Calculations on cubic LaSb (space group F-43m) with LDA (remark: doubtful: it includes the strain energy of another functional's geometry) yield a formation energy of -0.57 eV per atom. Experiment gives LaSb (Fm-3m) a formation enthalpy of -261.1 kJ/mol (300 K, direct-reaction isoperibol calorimetry).

With r2SCAN, we obtain for In3TiCu2O6 (space group C2/m) (remark: doubtful) a magnetization M of 0.09 μ_B/atom.

Calculations on C (space group C2/m) with HSE06 yield a calculated band gap of 4.90 eV. In experiments on C (diamond, Fd-3m), the band gap is 5.45 eV (undoped).

Calculations on monoclinic LaY2Co4Pb2 (space group C2/m) with TASK yield a spin polarization ratio near the Fermi energy of -68.19 % and a max. atomic spin moment ms of 1.701 μ_B.

With PBEsol, we obtain for trigonal MgHg3SSe3 (space group P3m1) a polycrystalline shear modulus in the Voigt-Reuss-Hill approximation of 13.94 GPa, a Hill Young's modulus EH of 38.37 GPa, an elastic stiffness constant C11 of 72.12 GPa, an elastic stiffness constant C12 of 45.77 GPa, an elastic stiffness constant C13 of 36.89 GPa and an elastic stiffness constant C33 of 81.00 GPa.

With HSE06, we obtain for trigonal Mg2PbCl6 (space group P-31m) a calculated lowest direct bandgap of 5.274 eV.

Calculations on orthorhombic TiNiAl4 (space group I2_12_12_1) with PBEsol yield a formation energy of -0.31 eV per atom.

Calculations on tetragonal K2TcFCl5 (space group I4mm) with SevenNet-0 (machine-learned potential) yield a formation energy of -1.55 eV per atom.

Calculations on tetragonal HfNi2Si2 (space group I4/mmm) (uniaxial strain ∥ [100]: +1.5%, transverse dimensions constant) with LDA yield an electronic DOS in a window of about ±0.2 eV centered on the Fermi energy of 0.515 states/eV per atom.

Calculations on monoclinic Hf4CN3 (space group C2/c) (+4.5% [010]/[100] shear strain) with LAK yield an electronic DOS in a window of about ±0.4 eV centered on the Fermi energy of 0.248 states/eV per atom.

Calculations on TiSiC2 (space group P63mc) (+1.5% uniaxial strain along [11-20], other dimensions held) with r2SCAN yield a CBM effective mass of 0.70 mₑ.

With PBEsol, we obtain for tetragonal PdFe4Co4Ni (space group P4mm) an optical reflectance for 589 nm light of 61.43 %, a real part of the complex refractive index at 589 nm of 3.434, an extinction coefficient k at 589 nm of 3.994, a real part of the complex refractive index at 193 nm of 1.359 and an extinction coefficient k at 193 nm of 1.817.

With LDA, we obtain for trigonal Fe5Ge (space group P-3m1) a formation energy of -0.11 eV per atom.

Calculations on rhombohedral CuInSn2O6 (space group R3) (uniaxially strained by -4.5% along [0001]) with r2SCAN yield a lattice parameter a of 5.458 Å, a c of 14.07 Å, a density of 7.022 g/cm3, a mean nearest-neighbour (NN) spacing of 2.048 Å, a minimum distance from Sn to its nearest neighbors of 2.033 Å and a largest Sn–ligand distance in the first coordination shell of 2.135 Å.

With r2SCAN, we obtain for orthorhombic MgY2O4 (space group Cmce) a calculated lowest direct bandgap of 4.644 eV.

With AM05, we obtain for tetragonal MoRh2 (space group I4/mmm) an atomic volume of 14.0 Å3/atom.

With PBEsol, we obtain for hexagonal YScCTe (space group P6_3mc) a formation energy of -0.91 eV per atom.

With BEEF-vdW, we obtain for rhombohedral Sr2CaLaNi8 (space group R3m) (under 8 GPa pressure) a calculated band gap of 0.00 eV.

With mBEEF, we obtain for monoclinic BaCa3Sn2Sb4 (space group C2) an electronic DOS in a window of about ±0.2 eV centered on the Fermi energy of 0.352 states/eV per atom.

Calculations on orthorhombic HfTi2Fe3Co3Ga3 (space group Imm2) with BEEF-vdW yield a calculated band gap of 0.00 eV.

Calculations on AgCd2GaS4 (space group Pmn21) (-1.2% uniaxial strain along [001]) with r2SCAN yield an atomic volume of 23.4 Å3/atom. When unstrained AgCd2GaS4 (Pmn21) is measured, the volume is 23.30 Å³/atom (293 K, diffraction).

With PBEsol, we obtain for FeCo6Pt7 (space group C2/m) (+3% biaxial strain in the (001) plane, other dimensions held) (remark: doubtful) a strain energy of 37.09 meV atom⁻¹.

With SevenNet-0 (machine-learned potential), we obtain for tetragonal Ru2PtGa3 (space group P4/mmm) (remark: without LO-TO splitting) a maximum zone-center phonon frequency (no LO-TO splitting) of 205 cm-1.

Calculations on rhombohedral AgSbSeS (space group R3m) with HSEsol yield a calculated band gap of 0.44 eV.

Calculations on orthorhombic AsF3 (space group Ama2) with HSE06+D3 yield a calculated band gap of 6.85 eV.

With LDA (VWN), we obtain for cubic NbRuCo4 (space group F-43m) a magnetization M of 0.83 μ_B/atom.

Calculations on orthorhombic Hf5In (space group Cmmm) with MACE-MPA-0 (machine-learned potential) (remark: without LO-TO splitting) yield a maximum zone-center phonon frequency (no LO-TO splitting) of 129 cm-1.

With TASK, we obtain for alpha-SnSe (uniaxial strain ∥ [001]: +1.5%, transverse dimensions constant) a calculated band gap of 1.52 eV. In experiments on unstrained SnSe (Pnma), the band gap is 0.9 eV (indirect).

Calculations on Ba2SrAg3In9 (space group Fmm2) with r2SCAN yield an atomic volume of 27.7 Å3/atom.

Calculations on orthorhombic YH3 (space group Pmmn) with HSE06 yield an atomic volume of 8.7 Å3/atom. Measurements on YH3 (P-3c1) find a volume of 9.57 Å³/atom (diffraction).

With rev-vdW-DF2, we obtain for trigonal YAlI (space group P-3m1) an electronic DOS in a window of about ±0.2 eV centered on the Fermi energy of 0.362 states/eV per atom.

With HSE06, we obtain for orthorhombic Hf3ZrRu4 (space group Fmmm) a calculated band gap of 0.00 eV.